Within CHGNet 0.3.0 (machine-learned potential), CsCl-type PdCu is found to have a volume of 14 Å³/atom. When it is measured, the volume is 13.34 Å³/atom (diffraction). HfTiVTa2C5 (Pm) (+2.4% biaxial strain in the (001) plane) was studied in r2SCAN+SOC, where its calculated band gap equals 0.0 eV. Within MACE-MPA-0 (machine-learned potential), Nb1 O6 Pb2 Y1 (C2/m) is found to have a bulk modulus of 131 GPa. Cu1 Rh1 Zn4 (C2/m) was studied in PBEsol, where its elastic Debye temperature equals 295.5 K. Within PBEsol+U, F6 Mn1 Tl1 (R-3) is found to have a largest spin moment on one atom of 3.243 μB. 1T-VTe2 (-1.5% equibiaxial strain in (0001)) was studied in rev-vdW-DF2, where its density of states within about 0.2 eV of the Fermi level equals 0.714 states/eV per atom, its mean Fermi velocity equals 3.086 10⁵ m/s, its spin polarisation near the Fermi level equals -2.47 %, its largest spin moment on one atom equals 0.670 μB, its magnetocrystalline anisotropy per volume (positive for an easy axis) equals -1.219 MJ/m³ and its orbital moment of the most magnetic element equals -0.007 μB. Si3 Ti2 (P-4c2) was studied in PET-OMat-S (machine-learned potential), where its elastic constant C44 equals 32.26 GPa, its Poisson's ratio (Hill average) equals 0.338, its longitudinal speed of sound in a polycrystal equals 6.763 km/s, its transverse speed of sound in a polycrystal equals 3.343 km/s and its elastic Debye temperature equals 436.7 K. Within PBEsol, Hg1 S1 Se1 Zn1 (P3m1) is found to have a formation energy of -0.4 eV/atom. Within HSE06+D3(BJ), Hf2 S2 Se4 V1 (P-3m1) (-0.8% uniaxial strain parallel to [0001]) is found to have a net magnetic moment of 0.1 μB/atom. Within PBEsol, Cu1 Ge2 Mn1 Sr1 (I-4m2) is found to have a volume of 18 Å³/atom. Within r2SCAN, Ir2 Te1 (P63/mmc) (lattice parameters set to Pt2Te values) is found to have a density of states within about 0.2 eV of the Fermi level of 1.165 states/eV per atom. Ge3 Ni2 Sc2 (Cmcm) (-1.5% equibiaxial strain in (001)) was studied in HSEsol, where its calculated band gap equals 0.0 eV. Pt2 Ta1 Ti5 (P-4m2) (lattice parameters set to TaTi5Fe2 values) was studied in PBEsol, where its elastic constant C33 equals 403.1 GPa, its elastic constant C44 equals 82.37 GPa, its Poisson's ratio (Hill average) equals 0.328, its longitudinal speed of sound in a polycrystal equals 5.743 km/s, its transverse speed of sound in a polycrystal equals 2.905 km/s and its elastic Debye temperature equals 397.2 K. Pt1 Re1 S3 Se1 (P3m1) (lattice parameters set to TaPtS3Se values) was studied in rVV10, where its net magnetic moment equals 0.1 μB/atom. Ga1 Ge2 Ru3 (P6/mmm) (60% unlike-species pairs, P6/mmm ordering) was studied in HSE06, where its density of states within about 0.4 eV of the Fermi level equals 0.578 states/eV per atom. Within r2SCAN+SOC, RhPt5 (Cmmm) is found to have a volume of 15 Å³/atom.